DFT results

SnPtSe₄ [P2/m, no. 10], 2D slab, number of layers: 1
functional: PBE+D3(BJ)
computed energy band gap: 0.81 eV

α-Sn, (110) surface, film thickness: 4.7 Å, termination: H
functional: DFT-LDA
computed energy band gap: 1.12 eV
measured: bulk Sn (Fd-3m): band gap = 0 eV (at an unstated temperature)

GeSc₂Te₄ [I-4m2, no. 119]
functional: HSE
computed energy band gap: 0.73 eV

ZrTi₂N₃ [P-3m1, no. 164], (10-10) surface, d_slab = 10.6 Å
functional: GGA-PBE
computed energy band gap: 0.00 eV

Pt₂Ni₂Si₃Ge [I4mm, no. 107]
functional: GGA-PBE
computed energy band gap: 0.00 eV

Al3As2Sb [P3m1], (11-20) surface, 10.3 Å film
functional: GGA-PBE
computed energy band gap: 0.55 eV

YCl₃ [C2/m, no. 12]
functional: HSE06@PBE
computed energy band gap: 6.09 eV

rock-salt InAs [Fm-3m], (001) surface, 11.3 Å film
functional: PW91
computed energy band gap: 0.00 eV
measured: bulk InAs (zincblende, F-43m): band gap = 0.36 eV (300 K, direct)

InSb, (110)-oriented film, thickness ≈ 9 Å, P substituted for the outermost Sb
functional: GGA-PBE
computed energy band gap: 0.45 eV

InGaS2Te [Imm2], (010) surface, 15.0 Å film
functional: HSE
computed energy band gap: 2.70 eV

Si₂CGe [Pmn2₁, no. 31], (100) surface, d_slab = 6.9 Å
functional: WC
computed energy band gap: 0.35 eV

GeSiP2 [Cm], (010) surface, 3.5 Å film
functional: BLYP
computed energy band gap: 0.60 eV

W2MoS6 [Cm], sheet, 1 layer
functional: HSE06@PBE
computed energy band gap: 2.45 eV

In4AlP5 [Imm2], (100) surface, 8.3 Å film
functional: GGA-PBE
computed energy band gap: 1.41 eV
measured: Al0.2In0.8P (P63mc): band gap = 1.8 eV (nanostructure, 300 K, broad cathodoluminescence peak assigned to the shell)

MgHgSeTe [R3m], (11-20) surface, 6.7 Å film
functional: HSE06@PBE
computed energy band gap: 2.15 eV

Ag2CuAl2 [Immm]
functional: r²SCAN
computed energy band gap: 0.00 eV

WPtNi [Imm2], (010) surface, 9.4 Å film
functional: GGA-PBE
computed energy band gap: 0.00 eV

Zn₄SiGe₃N₈ [P1, no. 1]
functional: DFT-LDA
computed energy band gap: 2.04 eV

ZrO2 [Pca21], (100) surface, 7.9 Å film
functional: HSE06@PBE
remark: doubtful: the cells may differ in a second way, such as a distortion that only some of them made, so their differences needn't come from the stated change
computed energy band gap: 5.50 eV
measured: bulk ZrO2 (phase not stated): band gap = 5.8 eV

α-LaC₂, (001) surface, d_slab = 6.6 Å
functional: PBE+D3
computed energy band gap: 0.00 eV
measured: bulk LaC2 (tI6 (CaC2 type), I4/mmm): band gap = 0 eV (a metal, no gap)

A-type La₂O₃
functional: PBEsol0
computed energy band gap: 6.02 eV
measured: band gap = 5.5 eV

MgHgZn₃S₅ [R3m, no. 160], (11-20) surface, d_slab = 7.8 Å
functional: PBE+D3
computed energy band gap: 2.27 eV

ordered Sn₀.₅Ge₀.₅O₂ [I4₁md, no. 109], (110) surface, d_slab = 7.0 Å
functional: HSE
remark: doubtful: the step to a band edge, which was taken from another method's bands, may not hold here
computed energy band gap: 3.09 eV

YAlO₃, (11-20)-oriented film, roughly 8 angstroms thick, using the ordered phase's crystallographic axes, outermost oxygen atoms replaced by sulfur
functional: r²SCAN
computed energy band gap: 3.56 eV

ordered Hf₀.₅Zr₀.₅O₂ [Pmmn, no. 59]
functional: GGA-PBEsol
computed energy band gap: 4.17 eV

MoSeTe [Pnma], sheet, 3 layers
functional: rVV10
computed energy band gap: 0.87 eV

SiCO₄ [Cc, no. 9]
functional: PBE0@PBE
computed energy band gap: 9.22 eV

RuCu₂Al₆ [P-3m1, no. 164], (10-10) surface, d_slab = 7.1 Å
functional: GGA-PBE
computed energy band gap: 0.00 eV

InGaSSe [R3m, no. 160], 2D slab, 4-layer stack
functional: PBE+D3(BJ)
computed energy band gap: 0.40 eV

Hg₃SeTe₂ [P3m1, no. 156], (11-20) surface, d_slab = 9.1 Å
functional: HSE
computed energy band gap: 1.24 eV

NaBiTi₂O₆ [C2/m, no. 12]
functional: LAK
computed energy band gap: 3.30 eV
measured: Na0.5Bi0.5TiO3 (alloy, R3c): optical gap = 3.03 eV (ceramic, direct-gap Tauc extrapolation, UV-visible Tauc plot)

KLiTaNbO₆ [R3, no. 146]
functional: HSE06@PBE
computed energy band gap: 4.39 eV